First-principles data

According to PBE+D3(BJ), a neutral S vacancy in a sheet of GeSSe (supercell size: 36 atoms) (remark: doubtful) has a work function of 5.06 eV. At the GGA-PBEsol level, monoclinic Ta5V (P2/m) shows a volume of 17.0 Å³ per atom. At the r²SCAN+D3(BJ) level, hexagonal NbWSe4 (P-6m2) shows a density of states within about 0.4 eV of the Fermi level of 0.375 states/eV per atom. According to r²SCAN0+D4, the (11-20) surface of rhombohedral In2GaAl2P5 (R3m) (8.0 Å thick) has a theoretical smallest direct gap of 3.240 eV. According to LDA, an atomically thin sheet of orthorhombic ordered TlCl0.5I0.5 (Amm2) (3-layer) (remark: doubtful) has an ionization potential of 5.06 eV. According to GGA-PBE, trigonal Cd5ZnSSe5 (P3m1) has a lattice constant a of 4.292 Å and a lattice constant c of 21.20 Å. At the GGA-PBEsol level, the (100) surface of Ca4Bi2O (I4/mmm) (4.7 Å film) shows an ionization potential of 3.30 eV. According to LDA, the (10-10) surface of hexagonal RuNiSi (P-62m) (17.3 Å thick) has a work function of 5.08 eV. According to GGA-PBEsol, the (11-20) surface of hexagonal La2AgCuSi2 (P-6m2) (4.2 Å thick) has a mean distance to the nearest neighbour of 2.579 Å, a distance between the film's outermost nuclei of 2.515 Å and a shortest distance between two atoms of 2.317 Å. At the optB88-vdW level, an atomically thin sheet of monoclinic Bi3Sb3Se4Te5 (Cm) (2-layer) (remark: doubtful) shows an ionization potential of 5.06 eV. At the GGA-PBEsol level, orthorhombic ordered Zr0.25Ti0.75Si (Pmmm) shows a lattice constant a of 3.658 Å, a lattice constant b of 4.276 Å, a lattice constant c of 7.664 Å, a density of 4.809 g/cm³, a mean distance to the nearest neighbour of 2.626 Å and a mean distance from Zr to its 12 nearest neighbours of 2.808 Å. According to SCAN, neutral antisite Si on the Ni sublattice in tetragonal RuNiSi4 (P4/mmm) (supercell size: 24 atoms) has a density of states within about 0.4 eV of the Fermi level of 0.261 states/eV per atom. At the HSE06 level, a (11-20)-oriented slab of ordered Sc0.5Al0.5N (~8 Å thick ({110} of the parent cubic lattice)) shows an electron affinity of 2.50 eV. At the HSEsol level, a Tl dopant on a Mg site in cubic K2MgZnF6 (Fm-3m) (dopant: Tl, 25%) shows a theoretical widest gap near the Fermi level of 3.387 eV, a theoretical gap between filled and empty levels of 1.324 eV, a net spin moment of the cell of 1 μB and a largest spin moment on one atom of 0.216 μB. According to GGA-PBE, an As dopant on a Te site in a sheet of HfSeTe (dopant: As, 25%) (remark: doubtful) has a density of states within about 0.4 eV of the Fermi level of 0.262 states/eV per atom. According to GGA-PBE, hexagonal Ca3Ag3P2As (P-62m) (remark: doubtful: it includes the strain energy of another functional's geometry) has a formation energy of -0.78 eV per atom. According to GGA-PBEsol, Ge substituting for Ga in InGaZnO4 (R3m) (1 in 4) has a substitution energy of 1.51 eV. According to PBE+D3(BJ), an atomically thin sheet of rhombohedral WSSe (R3m) (3-layer) has a cleavage energy of 0.65 J/m². In the lab, SiO2 (amorphous) shows an ionisation energy of 9.4 eV. According to GGA-PBEsol, the (001) surface of alpha-cristobalite SiO2 (P41212) (7.0 Å film) has an ionization potential of 8.11 eV. According to r²SCAN, neutral N in an interstitial position in tetragonal Ba5Si3 (P4/ncc) (supercell of 32 atoms, under silicon-rich conditions) has a formation energy of -1.16 eV. At the GGA-PBEsol level, the (11-20) surface of trigonal GaVC2 (P3m1) (5.1 Å thick) shows a density of states within about 0.2 eV of the Fermi level of 0.317 states/eV per atom. At the GGA-PBE level, rhombohedral LiGaAsI (R3m) shows a formation energy of -0.68 eV per atom. According to GGA-PBE, a Zn dopant on an In site in luzonite-type In0.25Ga0.75N (substitution level 1/4) has a lattice constant a of 4.647 Å, a mean distance from the doped site to its 4 nearest neighbours of 2.035 Å and a change in volume per atom of -1.798 %. According to AM05, tetragonal TiVFe2 (P4/mmm) (at a (001) biaxial strain of +1%) has a density of states within about 0.4 eV of the Fermi level of 0.964 states/eV per atom, a spin polarisation near the Fermi level of 33.84 % and a largest spin moment on one atom of 0.488 μB. According to PET-MAD-S 1.6 (machine-learned potential), the (100) surface of orthorhombic ordered Mg0.5Zn0.5F2 (Cmmm) (6.5 Å thick) has a surface energy of 0.59 J/m². At the PBE+D3(BJ) level, the (11-20) surface of trigonal GeSiCSn (P3m1) (5.6 Å thick) shows a density of states within about 0.2 eV of the Fermi level of 0.361 states/eV per atom. According to GGA-PBE, an atomically thin sheet of ordered GeAs0.5P0.5 has a formation energy of -0.03 eV per atom. At the rigid-ion Morse (force field) level, ZrTi3O8 (C222) shows a shear modulus (Hill average) of 58.38 GPa, a Young's modulus (Hill average) of 158.8 GPa, an energy of mixing from TiO2 and ZrO2 in the I41/amd structure of 12.62 meV/atom, a Poisson's ratio (Hill average) of 0.361, a longitudinal speed of sound in a polycrystal of 8.049 km/s and a transverse speed of sound in a polycrystal of 3.758 km/s. According to GGA-PBEsol, Nb2Co2NiPtSi4 (C222) has a mean distance from Pt to its 4 nearest neighbours of 2.335 Å. According to r²SCAN, a neutral Ga vacancy in orthorhombic ordered Ga0.25In0.75Sb (Amm2) (32-atom supercell, referenced to the pure elements) (remark: doubtful: it includes the strain energy of another functional's geometry) has a formation energy of 2.39 eV. According to GGA-PBEsol, the (100) surface of tetragonal ordered Ta0.5Nb0.5Te4 (P422) (13.0 Å thick) has a mean distance to the nearest neighbour of 2.867 Å, a distance between the film's outermost nuclei of 10.74 Å and a shortest distance between two atoms of 2.844 Å. In experiments on AgInS2 (R-3m), the volume is 19.76 Å³/atom (diffraction). According to r²SCAN+D4, monoclinic AgInS2 (C2/m) has a volume of 19.7 Å³ per atom.